According to r²SCAN, the Alᵢ defect in wurtzite AlN (most favourable atomic arrangement for each defect charge) (remark: not checked against measurements) has a relaxation volume (charge +3, Fermi level at the valence band top) of 10.1 Å³, a relaxation volume (charge +3, Fermi level at the conduction band bottom) of 30.4 Å³, a slope of the formation energy with tensile biaxial strain in the (001) plane (charge +3, Fermi level at the valence band top) of 64 meV/%, a slope of the formation energy with tensile strain under uniaxial stress along [100] (charge +3, Fermi level at the valence band top, minimum over orientations) of 16 meV/% and a slope of the formation energy with tensile strain under uniaxial stress along [100] (charge +3, Fermi level at the valence band top, maximum over orientations) of 38 meV/%.
At the B2GP-PLYP-D3(BJ)//ωB97X-D3(BJ) level, S–H bond scission on electron attachment to gas-phase SH giving S⁻ and neutral H (remark: not checked against measurements) shows a thermochemical threshold energy at 0 K of 1.53 eV.
At the PBEsol (partly with r2SCAN force constants) + T-matrix and Boltzmann transport level, the Ta_Al defect in zinc-blende AlAs in No. 216 (charge state 0, 2 unpaired spins, defect concentration 1e20 cm⁻³, at 300 K in the relaxation time approximation) (remark: the same calculation in r2SCAN missed its lab check; leaves out scattering by the defect's spin or reorientation) shows a phonon frequency (below which 50% of the heat is carried) of 2.3 THz and a phonon mean free path (below which 50% of the heat is carried) of 100 nm.
According to ωB97X-D3(BJ), gaseous H2Se⁺ (doublet, cation of: hydrogen selenide) has a harmonic wavenumber (mode 1 of 3 in ascending order) of 1066 cm-1, a harmonic wavenumber (mode 2 of 3 in ascending order) of 2424 cm-1 and a harmonic wavenumber (mode 3 of 3 in ascending order) of 2428 cm-1.
According to HSE06 on r2SCAN geometries, a Zn atom (neighbours O at 1.90, 1.92 and 1.93 Å; nearest metal Zn at 2.94 Å; 2.36 Å from the defect) at an O vacancy (charge +1; the missing O was bonded to 4 Zn; nearest metals Zn at 1.8 Å, Zn at 2.4 Å, Zn at 2.5 Å, Zn at 2.5 Å and Ga at 3.2 Å) in gallium zinc oxide (amorphous, 1 Ga per 2 Zn) (remark: not checked against measurements; a learned potential made the glass; the isotropic part lacks core polarization; this form is never the stable one in HSE06) has an isotropic ⁶⁷Zn hyperfine coupling of 34.5 MHz, a principal ⁶⁷Zn hyperfine value (smallest in size) of 28.4 MHz, a principal ⁶⁷Zn hyperfine value (middle in size) of 30.9 MHz and a principal ⁶⁷Zn hyperfine value (largest in size) of 44.2 MHz.
At the r2SCAN-D4//ωB97X-D3(BJ) level, the gas-phase dissociative electron attachment e⁻ + SiH3(NsBu2) → SiH3⁻ + NsBu2 (remark: not checked against measurements) shows a thermochemical threshold energy at 0 K of 2.04 eV.
According to r²SCAN, an O atom (bonded to 3 Ga; 3.08 Å from the defect) at interstitial H (charge +1; as a hydroxyl; nearest metals Ga at 2.4 Å, Ga at 2.4 Å, Ga at 2.7 Å, Ga at 2.7 Å and Ga at 2.7 Å) in am-Ga₂O₃ (remark: not checked against measurements; a learned potential made the glass; without the cell's charged background, about 0.2 eV higher per unit of positive charge; with the core hole its sign may differ) has an initial-state O 1s binding-energy shift (relative to its element's mean in the defect-free film) of 0.07 eV and an initial-state O 1s binding-energy shift (relative to the same atom without the defect) of 0.54 eV.
At the rev-vdW-DF2 with spin-orbit coupling level, 1L-MoSe₂ on polar 1L-Ga₂Se₃ (α-In₂Se₃ type) (MoSe₂ (2×2) rotated 30° on the six-coordinate face of the polar monolayer (√3×√3), the latter strained to match and polarized away from the interface) (remark: not checked against measurements) shows a valence band maximum relative to the vacuum above (at K in the supercell's folded zone) of -5.447 eV, a share of the valence band maximum on layer 1 from the bottom of 1 %, a share of the valence band maximum on layer 2 from the bottom of 99 %, a conduction band minimum relative to the vacuum above (at Γ in the supercell's folded zone) of -5.074 eV, a share of the conduction band minimum on layer 1 from the bottom of 90 % and a share of the conduction band minimum on layer 2 from the bottom of 10 %.
At the HSE06-D3(BJ)//r2SCAN+rVV10 level, the etch step (*Ge)2SiCl2 + HCl(g) → (*Ge)SiCl3 + *GeH (HCl breaking the Si-Ge back bond; once the site has reacted with 1 HCl) on Si0.5Ge0.5(100)-(2×1), with one Cl on each dimer atom (at the Si that starts bonded to Cl at 2.05, Cl at 2.07, Ge at 2.40 and Ge at 2.41 Å, whose 2.41 Å bond breaks, 1.22 nm² cell) (remark: not checked against measurements; includes the strain of a crowded layer; one random arrangement of the alloy; other bonds change too) shows a reaction energy (from the separated reactants to the product) of 0.64 eV.
At the PBEsol level, layered hexagonal GaN alloyed with B (16.7% of the cation sublattice), flat layers imposed (lattice-matched in plane to wurtzite (0001), biaxially strained by -3%, one SQS supercell (Ga₄₀B₈N₄₈)) (remark: not checked against measurements) shows a lattice constant a of 2.982 Å and a lattice constant c of 6.038 Å.
According to binary-encounter-Bethe (BEB) theory on Hartree-Fock orbitals with an ωB97M-V threshold, gaseous GaMe2Br (name: bromodimethylgallium) (remark: not checked against measurements) has a total electron-impact ionization cross section at 70 eV of 12.8 Å², a total electron-impact ionization cross section at 100 eV of 12.3 Å², a total electron-impact ionization cross section at 200 eV of 9.65 Å², a total electron-impact ionization cross section at 500 eV of 5.73 Å² and a total electron-impact ionization cross section at 1000 eV of 3.53 Å².
At the r²SCAN level, N on O's site in amorphous In-Ga-Zn oxide (In:Ga:Zn = 1:3:2) (at an O site originally bonded to Ga at 1.84 Å, Zn at 1.89 Å, In at 2.16 Å) (remark: a learned potential made the glass; not checked against measurements, and a related check on crystals missed; a single hole may be bound too weakly; one site in one model; may include the glass's own relaxation) shows a transition level below conduction band (+1/0) of 1.28 eV, a transition level below conduction band (0/-1) of 0.46 eV, a transition level above valence band (+1/0) of 0.35 eV and a transition level above valence band (0/-1) of 1.17 eV.
In the lab, RbAg5Se3 (P4/nbm) shows a = 6.081, c = 11.112 Å (diffraction). According to r²SCAN, RbAg5Se3 in P4/nbm has a lattice constant a of 6.002 Å and a lattice constant c of 11.455 Å.
According to transition-state theory on r2SCAN+rVV10, MoCl5 adsorbed on a full inhibitor layer of aniline (bound by aniline → C6H6N* + ½ H2; 4.3 per nm²) on pristine NiAl(110) (cell footprint 0.92 nm², gas pressure set to 10 Pa) (remark: not checked against measurements; the adsorbed precursor is ionized, so this holds only at about one per cell; with estimated vibrations) has a log10 of the equilibrium fractional coverage by the intact molecule, ignoring reactions (400 °C) of -6.0.
According to r2SCAN ΔSCF, a Ti atom (bonded to 3 N at 2.05 to 2.10 Å, 1 O at 2.31 Å and 1 Zr at 3.46 Å; in the electrode's outer plane that the polarization points towards) in a stack of orthorhombic Hf0.5Zr0.5O2 between TiN(111) electrodes (remark: atoms' shifts narrowly missed their lab check; one small model of the interface; the stack's own moments are left out) has a core-level Ti 2p3/2 binding energy (from the Fermi level, calibrated to one measured line) of 454.51 eV and a core-level Ti 2p binding-energy shift (relative to the mean line inside the electrode) of -0.61 eV.
At the PBE0-D3(BJ)/SMD//B3LYP-D4 level, the aqueous cleavage of the Si-O bond of SiF3-OSO2OH (a cluster model of SiO2 in sulfuric acid) by HF2⁻ (plus 3 explicit H2O, etchant conc. 1 M, proceeding associatively) (remark: this method missed its lab check; no saddle was found, so a constrained structure stands in for it) shows a Gibbs energy of the first transition state relative to the separated reactants (Si-F forms, 25 °C) of -62.7 kJ/mol.